Simulation summary

PET-OMat-S (machine-learned potential) predicts that In3Al2Sb3As2 [R3m] has a frequency of the lowest Γ-point optical mode (negative values denote imaginary frequencies) of 26.75 1/cm. r2SCAN gives GaBAs2 [P-4m2] (at 6 GPa) a relative change in volume ΔV/V_0 of -5.290 %. HISS predicts that TaSi2 [Fddd] (+6.75% shear strain between [100] and [001]) has a calculated bandgap of 0.00 eV. Experiment gives unstrained TaSi2 (P6222) a band gap of 0 eV (a metal, no gap). PBEsol gives AlCdCuTe₃ [#8] a mean atomic volume of 29.1 Å^3/atom. r2SCAN predicts that Li₂Te (lithium telluride) [#194] has a ρ_calc of 3.395 g/cm3, an average nearest-neighbor distance of 2.606 Å, a lattice parameter a of 4.456 Å, a length of lattice vector c of 8.049 Å and an average distance from the Li site to its 8 nearest neighbors of 2.852 Å. Experiment gives Li2Te (fluorite, Fm-3m) a density of 3.39 g/cm³ (X-ray). MACE-MPA-0 (machine-learned potential) gives Mg₂CaEuLa₂ [#139] a modulus of rigidity (Hill average) of 15.77 GPa, a Young's modulus (Voigt–Reuss–Hill average) of 39.03 GPa, a single-crystal elastic constant C11 of 56.66 GPa, a single-crystal elastic constant C12 of 8.56 GPa, a single-crystal elastic constant C13 of 20.05 GPa and a single-crystal elastic constant C33 of 24.65 GPa. r²SCAN+D3(BJ) predicts that KLi2SbS4 [I-42m] has an E_f of -1.11 eV atom⁻¹. HSE06 gives pyrite-type ruthenium dioxide a calculated bandgap of 0.00 eV. In the lab, RuO2 (P42/mnm) shows a band gap of 0 eV (a metal, no gap).